DFT results

We ran HSE06 on BaCu₂GeS₄ in P3₁21 (at 1 GPa) and found that its theoretical lowest direct band-gap energy E_dir is 2.515 eV. As measured, BaCu2GeS4 (P3121) at ambient pressure has a band gap of 2.49 eV (UV-vis diffuse reflectance).
We ran r2SCAN on MgCdZnO₃ in Imm2 and found that its lattice parameter a is 3.322 Å, its lattice constant b is 3.332 Å, its lattice parameter c is 14.26 Å, its density ρ is 5.261 g cm⁻³ and its average nearest-neighbor distance ⟨dNN⟩ is 2.013 Å.
When VPt₂Ni₂ in C2/m is calculated with WC, the electronic density of states near the Fermi level (within about 0.2 eV) is 1.362 states/eV per atom.
When V₂TiSiC₄ in P3m1 (+2.25% uniaxial deformation along [0001], cell otherwise fixed) is calculated with PBEsol (remark: without LO-TO splitting), the highest Γ-point phonon frequency is 718 cm-1.
When Ti₃IrGa₅ in P6̄2m is calculated with PET-OMat-S (machine-learned potential), the C44 is 78.42 GPa, the Poisson's ratio (Voigt–Reuss–Hill average) is 0.313, the longitudinal wave speed cL in a polycrystal is 4.900 km s⁻¹, the polycrystalline transverse sound velocity is 2.557 km s⁻¹ and the Debye characteristic temperature from elastic data is 337.2 K.
We ran r2SCAN on Y6AlSnC2 in Fm-3m and found that its electronic density of states near the Fermi level (within about 0.2 eV) is 0.283 states/eV per atom.
When MoAs in P-6m2 is calculated with N12, the atomic volume is 15 Å³ per atom.
We ran r2SCAN on Hf₄CN₂ in I4/mmm and found that its ρ(300 K) is 38 μΩ·cm.
We ran PBEsol on AgLi2AsS4 in I-42m and found that its C13 is 33.74 GPa, its C33 is 45.06 GPa, its C44 is 14.87 GPa, its Poisson's ratio (Voigt–Reuss–Hill average) is 0.351, its longitudinal wave speed cL in a polycrystal is 4.238 km s⁻¹ and its polycrystalline transverse sound velocity is 2.033 km s⁻¹.
We ran HSE06 on NbAu₂ in P6/mmm (at 8 GPa) (remark: without LO-TO splitting) and found that its highest Γ-point phonon frequency is 185 cm-1.
When Mg₃CdSSeTe₂ in Cm is calculated with r2SCAN, the density ρ is 3.907 g cm⁻³, the average nearest-neighbor distance ⟨dNN⟩ is 2.586 Å, the lattice parameter a is 8.752 Å, the lattice constant b is 8.735 Å, the lattice parameter c is 7.532 Å and the β (conventional cell) is 125.5 °.
When Sr₂Zn₃Al in P6̄m2 is calculated with r2SCAN, the c-axis resistivity–mean free path product is 16.44 10⁻¹⁶ Ω m².